Calculated properties

r²SCANh run on iron gold fluoride (FeAuF6) (R-3) finished: net magnetization = 0.38 Bohr magnetons per atom
AM05 run on eta-trimanganese dinitride, (001) biaxial strain, ε = +3% finished: net magnetization = 0.00 Bohr magnetons per atom
GGA-PBEsol run on gadolinium gallium oxide (GdGa3O6) (R3), +2.4% axial strain along [0001] at fixed cross-section finished: net magnetization = 0.70 Bohr magnetons per atom
LDA+SOC run on Mn-Co compound MnCo3 (Pm-3m) finished: net magnetization = 1.17 Bohr magnetons per atom; vs expt.: Co0.75Mn0.25 (alloy, Fm-3m): saturation moment per atom 0.5 μB (magnetisation)